Computed values

thorianite (ThO2) by SCAN -> mean atomic volume 15 Å^3/atom [observed: volume 14.63 Å³/atom (diffraction)]
PbZn3Se2Te2 in Cm, #8 by HSE06 -> mean atomic volume 30 Å^3/atom
ordered LaOBr0.5I0.5 in P4mm, #99 by MACE-MPA-0 (machine-learned potential) -> mean atomic volume 28 Å^3/atom
In2AlP2As in I-4m2, #119, -1.6% biaxial strain in the (001) plane by PBEsol -> mean atomic volume 24 Å^3/atom
ordered LaCo2Si1.5Ge0.5 in Amm2, #38 by PBEsol (remark: doubtful: it relaxed to a cell whose proportions differ from the given one's by over 8%) -> mean atomic volume 16 Å^3/atom
MgZnHgO3 in P2/m, #10, -2% uniaxial strain along [001] by r2SCAN -> mean atomic volume 12 Å^3/atom
cubic Laves phase TaCo2 by LDA -> mean atomic volume 12 Å^3/atom [observed: volume 12.59 Å³/atom (diffraction)]
Pt4Si in I4/m by LDA -> mean atomic volume 15 Å^3/atom
ordered IrPTe0.75S0.25 in R3, #146 by r2SCAN+D3(BJ)-ATM -> mean atomic volume 18 Å^3/atom
ordered In0.5Al0.5P0.25Sb0.75 in P3m1, #156 by CAM-B3LYP -> mean atomic volume 30 Å^3/atom
ScAgGa2 in P4/mmm, #123 by HSE06 -> mean atomic volume 18 Å^3/atom
TaPt in Pmma, #51 by PBEsol -> mean atomic volume 16 Å^3/atom
La6InAgZn4 in I4/mmm, #139, +2.4% uniaxial strain along [001] by PBEsol -> mean atomic volume 26 Å^3/atom
InSc in P4/mmm, #123 by r2SCAN -> mean atomic volume 22 Å^3/atom
InGa3P3Sb in R3m by PBEsol -> mean atomic volume 23 Å^3/atom
Zr3N2 in R-3c, #167 by r2SCAN+D3(BJ) -> mean atomic volume 14 Å^3/atom